Calculated properties

ScCl₃ (scandium chloride), 2D sheet by revPBE => computed band gap E_g 4.00 eV
trigonal AlInPSb (space group P3m1, no. 156), -3% (112̄0) biaxial strain by DFT-LDA => computed band gap E_g 0.00 eV
orthorhombic PbAu₂ZrSe₄ (lead gold zirconium selenide) (space group Imm2, no. 44) by DFT-LDA => computed band gap E_g 0.00 eV
monoclinic AsFeS (space group P2₁/c, no. 14), +2% biaxial (100) strain at constant perpendicular cell length by GGA-PBE => computed band gap E_g 0.71 eV [experimental value: unstrained AsFeS (P21/c): band gap = 0.78 eV]
hexagonal TaVN₂ (tantalum vanadium nitride) (space group P6̄, no. 174), uniaxial strain ∥ [11̄00]: +1.5%, transverse dimensions constant by GGA-PBE => computed band gap E_g 0.00 eV
rhombohedral RuIrSi₄ (ruthenium iridium silicide) (space group R3̄m, no. 166), same cell size and shape as RuCoSi₄ by GGA-PBE => computed band gap E_g 0.00 eV
GaB3P4 (space group P-43m), P-43m order by r²SCAN => computed band gap E_g 0.56 eV
tetragonal PbTiO3 (space group P4mm), +1.6% uniaxial strain along [001] by GW (G0W0@PBE) => computed band gap E_g 3.40 eV
trigonal MgZn₃O₄ (magnesium zinc oxide) (space group P3m1, no. 156), uniaxial strain ∥ [11̄00]: +1.6%, transverse dimensions constant by DFT-LDA => computed band gap E_g 1.17 eV [experimental value: Mg0.25Zn0.75O (alloy, wurtzite, P63mc): band gap = 3.8 eV (film, 300 K, optical absorption)]
GeSi2O6 (space group C222), +2% biaxial strain in the (100) plane, other dimensions held by r²SCAN => computed band gap E_g 4.81 eV
orthorhombic HfO₄S₄Ti₃ (space group Cmmm, no. 65) by DFT-LDA => computed band gap E_g 0.00 eV
tetragonal O₂Zr by GW (G0W0@LDA) => computed band gap E_g 5.71 eV [experimental value: band gap = 5.8 eV (tetragonal)]
rhombohedral Li₂TaNbO₆ (lithium tantalum niobium oxide) (space group R3̄, no. 148), uniaxial [112̄0] strain of -3% by HSE06@PBE => computed band gap E_g 4.74 eV
orthorhombic GdLaRu₄Si₄ (gadolinium lanthanum ruthenium silicide) (space group Cmmm, no. 65) by GGA-PBEsol => computed band gap E_g 0.00 eV
TiV2 (space group Fd-3m), +1.5% uniaxial strain along [111], other dimensions held by MS2 => computed band gap E_g 0.00 eV
monoclinic B₃N₄Sc (space group Cm, no. 8) by r²SCAN => computed band gap E_g 1.06 eV
Ti6IrAu (space group Pm-3) by revTPSS => computed band gap E_g 0.00 eV
rhombohedral CaTiO₃ (calcium titanium oxide) (space group R3m, no. 160) by GGA-PBE => computed band gap E_g 2.40 eV [experimental value: CaTiO3 (Pnma): band gap = 3.2 eV (powder, 295 K, UV-vis absorption)]
Ti5Sn3 (space group P63/mcm), +2.4% biaxial strain in the (0001) plane, other dimensions held by GGA-PBE => computed band gap E_g 0.00 eV
Sn2Si7C (space group P1), -1.2% biaxial strain in the (001) plane by r²SCAN => computed band gap E_g 0.00 eV
tetragonal Se₄TeZn₅ (space group I4̄m2, no. 119) by HSE => computed band gap E_g 1.95 eV
tetragonal BaSr₂Sn₃O₉ (barium strontium tin oxide) (space group P4/mmm, no. 123), uniaxial [110] strain of +2.4% by GGA-PBEsol => computed band gap E_g 0.93 eV
SC16 BrCu by DFT-LDA (remark: doubtful: the gap is so narrow that the bands may be crossed or inverted) => computed band gap E_g 0.05 eV [experimental value: BrCu (zincblende, F-43m): band gap = 2.98 eV]
Cs2Mg5Sn3 (space group I4/mmm) by GGA-PBEsol => computed band gap E_g 0.00 eV
PbSnAs2 (space group P-6m2) by WC => computed band gap E_g 0.00 eV
AsSSbTe₂, 2D sheet, isotropic in-plane strain of -1% by PBE0@PBE => computed band gap E_g 1.75 eV
rhombohedral Ga₃AlO₆ (gallium aluminum oxide) (space group R3, no. 146), uniaxial [11̄00] strain of +2.4% by HSE06@PBE => computed band gap E_g 4.90 eV [experimental value: Al0.5Ga1.5O3 (alloy, monoclinic beta, C2/m): band gap = 5.15 eV (film, XPS energy loss onset)]
rhombohedral Pb₂ZrTiO₆ (lead zirconium titanium oxide) (space group R3m, no. 160) by HSE => computed band gap E_g 4.10 eV
rhombohedral Lu-Zn compound Lu₂Zn₁₇ (space group R3̄m, no. 166), +1.6% (0001) biaxial strain by r²SCAN => computed band gap E_g 0.00 eV
tetragonal Mn-Fe-Al compound MnFe₂Al (space group I4/mmm, no. 139), +1.5% (100) biaxial strain by GGA-PBE => computed band gap E_g 0.00 eV
orthorhombic CdO₃Se (space group Pnma, no. 62), +2.4% (010) biaxial strain by GGA-PBE => computed band gap E_g 3.28 eV
hexagonal SnC (tin carbide) (space group P6₃mc, no. 186) by HSE03 => computed band gap E_g 1.59 eV